Compound & Space group & Case & Method & Volume per atom [Å³ per atom] & observed \\
\hline
ZnSiN2 & P3m1 & at 3 GPa & PET-OMAD-S+D3(BJ) (machine-learned potential) & 10.1 & - \\
rock-salt NaCl & Fm$\bar{3}$m & uniaxial [110] strain of -1.6% & DFT (PBEsol) & 21.7 & unstrained NaCl (Fm-3m): volume = 22.19 Å³/atom (diffraction) \\
TiWGe & R3m & - & PW91 & 16.2 & - \\
hexagonal ZnS & - & - & vdW-DF & 21.7 & volume = 19.81 Å³/atom (diffraction) \\
HfRhCoAl & P4mm & - & MACE-MPA-0 (machine-learned potential) & 14.6 & - \\
MoAg & P4/nmm & - & DFT (PBE) & 17.1 & - \\
GaBP$_2$ & P$\bar{4}$m2 & - & r2SCAN meta-GGA & 15.8 & - \\
2H-SiC & - & -0.8% (0001) biaxial strain & DFT (PBEsol) & 10.2 & unstrained SiC (P63mc): volume = 10.34 Å³/atom (diffraction) \\